{"compound": "AlYO3", "space_group": "P3m1, #156", "method": "PBE0", "calculated smallest direct gap [eV]": 5.460}
{"compound": "GaAl2Sb3", "space_group": "Imm2, #44", "system": "+0.75% uniaxial strain along [010]", "method": "HSE06@PBE", "calculated smallest direct gap [eV]": 1.550}
{"compound": "Pb2Hg3SeTe4", "space_group": "Imm2, #44", "system": "+2.4% shear strain between [001] and [100]", "method": "GGA-PBEsol", "calculated smallest direct gap [eV]": 0.612}
{"compound": "CaMg2Bi2", "space_group": "P-3m1", "method": "GW (G0W0@PBE)", "calculated smallest direct gap [eV]": 1.079}
{"compound": "In2GaP3", "space_group": "Imm2, #44", "system": "+1.6% uniaxial strain along [010]", "method": "PBEsol+D3", "calculated smallest direct gap [eV]": 0.824}
{"compound": "HfGeSi2O8", "space_group": "Pmmm", "system": "at 20 GPa", "method": "r²SCAN", "calculated smallest direct gap [eV]": 2.543}
{"compound": "α-beryllium diiodide", "space_group": "Ibam, #72", "system": "-0.8% uniaxial strain along [001]", "method": "vdW-DF-cx", "calculated smallest direct gap [eV]": 3.973}
{"compound": "potassium metaniobate (KNbO3)", "space_group": "Pm-3m, #221", "method": "GGA-PBEsol", "calculated smallest direct gap [eV]": 2.133}
{"compound": "La2YScO6", "space_group": "Amm2, #38", "method": "DFT-LDA", "calculated smallest direct gap [eV]": 3.566}
{"compound": "ZnPtF6", "space_group": "R-3, #148", "system": "+1% uniaxial strain along [11-20]", "method": "HSE06@PBE", "calculated smallest direct gap [eV]": 4.318}
{"compound": "WTeO6", "space_group": "R-3", "system": "+2% biaxial strain in the (0001) plane", "method": "HSE06@PBE", "calculated smallest direct gap [eV]": 3.196}
{"compound": "bromine(III) fluoride (BrF3)", "space_group": "Cmc21, #36", "method": "vdW-DF-C09", "remark": "doubtful: it relaxed to a cell whose proportions differ from the given one's by over 8%", "calculated smallest direct gap [eV]": 1.871}
{"compound": "ZrSiC2", "space_group": "P63mc, #186", "system": "-2.25% uniaxial strain along [0001]", "method": "HSE06@PBE", "calculated smallest direct gap [eV]": 1.711}
{"compound": "Ga7PAs6", "space_group": "R3m, #160", "method": "GGA-PBE", "calculated smallest direct gap [eV]": 0.293}
{"compound": "ordered In0.75Ga0.25Se", "space_group": "P3m1, #156", "system": "+2% uniaxial strain along [11-20], other dimensions held", "method": "HSE06@PBE", "calculated smallest direct gap [eV]": 0.771}
{"compound": "calcium difluoride (CaF2)", "space_group": "Fm-3m, #225", "method": "rev-vdW-DF2", "calculated smallest direct gap [eV]": 7.292, "experiment": "smallest direct gap 12.1 eV (far-UV reflectance)"}
{"compound": "ordered Ge0.5Sn0.5O2", "space_group": "Cmmm, #65", "method": "HSEsol", "calculated smallest direct gap [eV]": 2.422}
{"compound": "lithium metatantalate (LiTaO3)", "space_group": "Cmcm, #63", "system": "-3% biaxial strain in the (100) plane", "method": "HSE", "calculated smallest direct gap [eV]": 5.437, "experiment": "unstrained LiTaO3 (R3c): smallest direct gap 4.9 eV (298 K)"}
{"compound": "lithium metahafnate (Li2HfO3)", "space_group": "C2/m, #12", "system": "+3% biaxial strain in the (001) plane, other dimensions held", "method": "DFT-LDA", "calculated smallest direct gap [eV]": 4.584}
{"compound": "3R-MoSSe", "space_group": "R3m", "method": "PBE0@PBE", "calculated smallest direct gap [eV]": 2.882}
{"compound": "Na2TaNbO6", "space_group": "R-3, #148", "method": "mBJ", "calculated smallest direct gap [eV]": 3.239}
{"compound": "InGaAlP3", "space_group": "P3m1", "system": "+1% biaxial strain in the (0001) plane", "method": "GW (G0W0@PBE)", "calculated smallest direct gap [eV]": 1.843}
{"compound": "YScAlN3", "space_group": "P2/c, #13", "system": "at 15 GPa", "method": "HSE", "calculated smallest direct gap [eV]": 1.220}
{"compound": "zircon-type bismuth vanadium tetraoxide", "system": "+2.4% biaxial strain in the (001) plane, other dimensions held", "method": "GGA-PBE", "calculated smallest direct gap [eV]": 2.803}